First-principles data

Compound & Space group & Case & Theory & Remark & Volume [Å³/atom] & expt. \\
\hline
NiMn2S4 & Fd-3m, No. 227 & - & PBE & - & 15.8 & - \\
AlBN2 & Pmm2, No. 25 & at 3 GPa & rVV10 & - & 10.5 & - \\
CuNiSn2 & P-3m1, No. 164 & - & PBEsol & - & 17.6 & - \\
ordered Si0.5Sn0.5 & P63/mmc, No. 194 & - & PBE & - & 23.3 & - \\
AuCu3Sn4 & C2/m, No. 12 & - & PBE & - & 20.9 & - \\
Cs4Au6S5 & P31m, No. 157 & +0.5% axial strain in the [0001] direction & PBEsol & - & 32.3 & unstrained Cs4Au6S5 (P31m): volume = 32.04 Å³/atom (diffraction) \\
ordered Mg0.5Zn0.5F2 & I41/amd, No. 141 & - & PBE & - & 10.6 & - \\
YScInN3 & P3m1, No. 156 & - & PBEsol & - & 12.6 & - \\
ordered Ge0.375Si0.625 & Amm2, No. 38 & +3% equibiaxial strain in (001) & r2SCAN & - & 21.8 & - \\
TiTaNb2Co8 & P3m1 & - & PBEsol & - & 12.1 & - \\
PtCu5 & P-3m1 & - & PBEsol & - & 12.2 & - \\
TiTaAl2 & P3m1, No. 156 & - & PET-MAD-S 1.6 (machine-learned potential) & - & 16.8 & - \\
B2NP & P-6m2 & at 4 GPa & GFN1-xTB (tight binding) & doubtful: it relaxed to a cell whose proportions differ from the given one's by over 8% & 11.6 & - \\
CsCu3S2 & P-3m1 & -3% uniaxial strain along [1-100] & PET-MAD-S 1.6 (machine-learned potential) & - & 26.9 & - \\
Cd5HgSe3Te3 & Cm & - & LDA & - & 30.6 & - \\
B2 MgY & - & - & WC & - & 26.5 & volume = 27.65 Å³/atom (diffraction) \\